Calculated properties

Ruddlesden-Popper Zn$_{2}$K$_{3}$F$_{7}$, +2.4% biaxial strain in the (100) plane, other dimensions held by PBEsol -> calculated band gap 3.9 eV
orthorhombic Al$_{5}$Mo$_{3}$ in #65, on the lattice of Ta3Al5 by PBEsol -> electronic DOS in a window of about ±0.2 eV centered on the Fermi energy 0.783 states/eV per atom
WAg5 in R32 by SevenNet-0 (machine-learned potential) -> formation enthalpy 0.5 eV/atom
cubic PtSnGe in #216 by SOGGA -> atomic volume 20 Å^3/atom
rhombohedral CaSrNCl in #166 by PBEsol -> shear modulus (VRH average) 35.74 GPa, modulus of elasticity (Hill average) 88.97 GPa, energy difference ΔE with respect to the P63mc phase -4.39 meV per atom, Poisson's ratio (Hill) 0.245, longitudinal acoustic velocity (polycrystalline average) 5.407 km s⁻¹
orthorhombic AgCNS by r2SCAN -> a 6.944 Å, lattice parameter b 11.26 Å, c-axis length 4.143 Å, ρ 3.403 g/cm³, nearest-neighbor distance averaged over all atoms 1.543 Å, shortest Ag–X distance (X in the first shell) 2.186 Å [measured: a = 7.043, b = 11.219, c = 4.083 Å (diffraction, on the paper's own axes); AgCNS (C2/c): density = 3.746 g/cm³]
hexagonal YSeF in #186, on the lattice of BiSeF by r2SCAN -> calculated band gap 2.8 eV
tetragonal GaIn$_{2}$F$_{5}$ in #107 by rVV10 -> lowest optical-branch frequency at the BZ center (negative for an imaginary mode) 38.39 cm⁻¹